Calculated properties

Formula & Space group & Functional & Calculated E_gap [eV] & observed \\
\hline
monoclinic Si3PH9 & P2_1/c, #14 & r2SCAN+rVV10 & 4.4 & - \\
Hf5Mn4Ni & P4/mmm & r2SCAN & 0.0 & - \\
Zr2S3 & P-31c & r2SCAN & 0.0 & - \\
monoclinic Rb2TiF8 & C2/m, #12 & HSE06 & 5.5 & - \\
orthorhombic Sr6Ag5Ga & Immm, #71 & r2SCAN & 0.0 & - \\
Cu2SiS3 & Imm2 & HSE06 & 1.1 & Cu2SiS3 (Cc): band gap 2.56 eV (powder) \\
AgBiCu2F8 & I422 & HSE06 & 3.9 & - \\
cubic TiFeRhIn & F-43m, #216 & r2SCAN & 0.0 & - \\